compound & symmetry & method & volume per atom [Å^3/atom] & experimental value \\
\hline
rock-salt AgCl & Fm-3m & LDA & 19.5 & volume 21.33 Å³/atom (diffraction) \\